Computed values

Compound & Symmetry & Functional & Theoretical minimum direct band gap [eV] & expt. \\
\hline
Ga2AlSb3 & P63mc & HSE06 & 0.944 & - \\
GaAl3N4 & R-3m & LDA & 3.751 & GaAl3N4 (alloy, P63mc): band gap 5.2 eV (film, doped, 295 K, photoluminescence) \\
Ag2AuTlTiS4 & P-42m & HSE12 & 3.125 & - \\
ordered Rb2S0.5Se0.5 & P4/mmm & DD-PBE0 & 3.978 & - \\